intermetallic MnPb4 (space group Fmmm), biaxial ε∥ = +2%, (001) plane by SOGGA (remark: not the ground state) -> largest atomic spin magnetic moment 3.585 μB
Sc2GeO5 (space group C2/c), under uniaxial strain of +2% in the [010] direction by PBEsol -> calculated bandgap 4.16 eV
PdTl2F3Br (space group Amm2) by HSE06 -> average electron effective mass 0.83 m0
Mn7CuN2 (space group P4/mmm) by r2SCAN -> magnetic moment 2.14 Bohr magnetons per atom
strontium titanate (SrTiO3) (space group P4mm) by GW (G0W0 from PBE) -> calculated bandgap 3.36 eV [lab value: SrTiO3 (perovskite): band gap = 3.2 eV (indirect, approximate)]
Al3GaP2Sb2 (space group Amm2) by r2SCAN -> hole eff. mass (directional harmonic avg.) 0.234 m0
CuNbO3 (copper niobium oxide) (space group R-3) by PBEsol -> cell volume per atom 11.1 Å3/atom [lab value: CuNbO3 (C2/m): volume = 13.54 Å³/atom (diffraction)]
In2GaAlN4 (space group P3m1) by PBEsol -> second-order elastic constant C33 314.7 GPa, second-order elastic constant C44 58.46 GPa, ν_VRH 0.303, hardness (Vickers, empirical estimate) 10.84 GPa, longitudinal sound speed in the polycrystalline material 6.490 km s⁻¹, transverse elastic wave velocity in the polycrystal 3.450 km s⁻¹
intermetallic La5Ag4Sn (space group P4/mmm), [110]–[001] shear strain: +2.25% by PET-OMat-S (machine-learned potential) -> strain-induced change in total energy 0.895 meV per atom, shearing stress (τ) 0.443 GPa
CaZn2Ga (space group R-3m) by PBEsol (remark: doubtful) -> mean Fermi speed 6.881 10⁵ m/s
Cu3N (space group Pm-3m), +1.6% biaxial strain in the (110) plane by LC-ωPBE -> calculated bandgap 4.84 eV [lab value: unstrained Cu3N (anti-ReO3, Pm-3m): optical gap = 1.92 eV (UV-vis absorption)]
SnHgAg2STe3 (space group Cm), biaxial ε∥ = +0.8%, (010) plane by PET-OMat-S (machine-learned potential) -> strain-induced change in total energy 0.784 meV per atom, mean in-plane normal stress in the tension-positive convention 0.479 GPa
EuSrTi2O6 (europium strontium titanium oxide) (space group I-42m), at 4 gigapascals by mBEEF -> cell volume per atom 11.7 Å3/atom
Al2Ga3P4Sb (space group Imm2), biaxial ε∥ = +4.5%, (001) plane by PET-OMAD-S (machine-learned potential) -> strain-induced change in total energy 26.05 meV per atom, mean in-plane normal stress in the tension-positive convention 4.038 GPa
C4H5ClN2O4 (space group P21/c), at 6 gigapascals by revPBE0 -> calculated bandgap 5.63 eV
Al3GaBN5 (space group R3m) by PET-OMAD-S (machine-learned potential) -> B0 209 GPa